compound & space group & case & method & remark & result & experiment \\
\hline
LaEuO3 & P3m1 & - & PBE & - & largest spin moment on one atom 6.121 μB & - \\
monoclinic FeCoGe2 & #4 & - & LDA & - & largest spin moment on one atom 0.877 μB & - \\
hexagonal Gd2O3 & P-3m1 & - & HSE06 & - & largest spin moment on one atom 6.847 μB & - \\
MnCoV4O8 & I-4 & - & PBE+U & - & largest spin moment on one atom 4.550 μB & - \\
CsVBr3 & P63/mmc & +4.5% biaxial strain in the (10-10) plane & PBEsol & not the ground state & largest spin moment on one atom 2.494 μB; energy relative to the unstrained cell 12.32 meV/atom; mean in-plane stress, positive in tension 1.301 GPa & unstrained CsVBr3 (CsNiCl3 type, P63/mmc): ordered moment = 1.87 μB (for V, neutron diffraction) \\
MnBi & P63/mmc & at 4.5 GPa & PBEsol & - & largest spin moment on one atom 3.122 μB & MnBi (P63/mmc) at ambient pressure: ordered moment = 3.5 μB (single crystal, for Mn, 300 K, single-crystal neutron diffraction) \\
BiFe$_2$SbO$_6$ & Cm & - & LDA & - & largest spin moment on one atom 3.473 μB & - \\
manganous chloride & C2/m & uniaxial [100] strain of +2% & r²SCAN+rVV10 & - & largest spin moment on one atom 4.514 μB & - \\